Calculated properties

formula	symmetry	case	functional	remark	result	lab value
HfZr5N5	No. 12	-	DFT (PBEsol)	-	shear modulus 129 GPa; Young's modulus 327 GPa	-
RhCu2(0001) surface	No. 164	-	PET-MAD, on structures that it relaxed and DFT didn't	on (0001), next to Cu	barrier to splitting gaseous H2 by a learned potential, which relaxed the structures 0.28 eV; transition-state energy for splitting H2 by a learned potential, which relaxed the structures 0.28 eV; energy of H2's fragments side by side by a learned potential, which relaxed the structures -0.75 eV	-
Zr2IrAl3	R-3m	(02-21) surface	r2SCAN meta-GGA	-	work function 4.02 eV	-
defect stannite ZnGa2Se4	I-42m	(103) surface	r2SCAN meta-GGA	-	ionization energy 6.33 eV	-
Cu4ZrS4	No. 121	-	HSE06 hybrid DFT	-	volume 18.9 Å³/atom	-
Gd3V2N6	No. 139	-	r2SCAN meta-GGA	the magnetic order is undecided	net magnetic moment 0.00 μB/atom	-
La2GaN	No. 12	treated as non-magnetic	r2SCAN meta-GGA	-	density 6.55 g/cm³; cohesive energy 4.90 eV/atom; states at Fermi level 0.597 per eV per atom	-
ZrMoN2	Pnma	species: N2	r2SCAN meta-GGA	-	energy to give off N2 2.45 eV per molecule; mass that the first step gives off as N2 6.5 %	-
HgZnGe2As4	No. 82	-	r2SCAN meta-GGA	-	density 6.17 g/cm³; energy above competing phases 32 meV/atom; cohesive energy 2.75 eV/atom; states at Fermi level 0.00 per eV per atom	-
LiScTeSe	No. 156	-	r²SCAN+rVV10	-	formation energy -1.55 eV/atom	-
SnGeS4	I-4	(110) surface	r²SCAN+rVV10	-	surface energy 0.51 J/m2	-
Ta4SiTe4	No. 55	-	r²SCAN+rVV10	-	bulk modulus 31 GPa	-
Ag2HgGeTeSe3	No. 8	-	QSGW	-	least direct gap by QSGW 0.58 eV	-
GaZr3S3	No. 11	-	r2SCAN meta-GGA	-	formation energy -1.44 eV/atom	-
ScNi2Ga	No. 194	-	r2SCAN meta-GGA	-	shear modulus 50 GPa; Young's modulus 133 GPa	-
CuAu-ordered InAlAs2	-	Mg-for-In substitution (Mg_In)	the study of a defect (r²SCAN+rVV10, against HSE06's band edges)	-	defect's formation energy in mid-gap, under the growth that favours it 0.27 eV	-
SrIn	No. 43	-	r²SCAN+rVV10	-	computed band gap 0.00 eV	-
CuSCN	P63mc	-	HSE06 hybrid DFT	-	computed least direct gap 3.64 eV	CuSCN (rhombohedral beta-CuSCN, R3m): smallest direct gap 3.84 eV (film, UV-vis absorption)
La5RuTe4(310) surface	No. 87	-	r2SCAN meta-GGA	-	work function 2.81 eV	-
α-Ga4GeO8	-	-	r2SCAN meta-GGA	-	volume 10.8 Å³/atom	volume 10.84 Å³/atom (diffraction)
SrCd3O4	No. 65	-	HSE06 hybrid DFT	or more	least vertical distance from the electrons' band to the next, near its edge, in HSE06 3 eV	-
Zn4Se3S	No. 215	-	G0W0@r²SCAN	-	computed excess of the least direct gap over the band gap by G0W0, before the exciton 0.00 eV	-
Cu3VTe2Se2	No. 35	-	HSE06 hybrid DFT	-	computed least direct gap 1.56 eV; computed band gap with spin-orbit coupling 1.18 eV	-
Ba3CuAu2(101) surface	No. 62	-	r²SCAN+rVV10	-	surface energy 0.45 J/m2	-
CdSnBr4	C2/m	-	r²SCAN+rVV10 (on a learned potential's structures, which DFT didn't relax again where its forces were small, with any size correction from that potential's own relaxations)	here with no correction for the supercell's size	migration barrier for Br by vacancies along the easiest path 0.399 eV	-
SrCa5O6(10-1) surface	No. 12	-	DFT-LDA	-	surface energy 0.80 J/m2	-
Co4Ni15Ge	P4/mmm	interstitial He	r2SCAN meta-GGA	-	binding energy of one added He atom -4.72 eV; volume that one added He atom takes up 8.4 Å³; change of the cell's net moment with one He atom added -0.41 μB	-
Ni3RuSi4	No. 146	-	r2SCAN meta-GGA	-	net magnetic moment 0.00 μB/atom	-
ErCu3Se3	No. 148	treated as non-magnetic	r2SCAN meta-GGA	-	formation energy -0.87 eV/atom	-
Fe5Co4(107) surface	No. 139	-	r2SCAN meta-GGA	-	surface energy 2.77 J/m2	-
Zr6ON2	No. 58	-	r2SCAN meta-GGA	-	volume 16.0 Å³/atom	-
Ni3RhSi2	Pmc21	(010) surface	RPA, on RPBE's structures	-	adsorption energy of H in the RPA -0.45 eV; adsorption energy of CO in the RPA -1.36 eV; adsorption energy of H less that of CO in the RPA 0.91 eV	-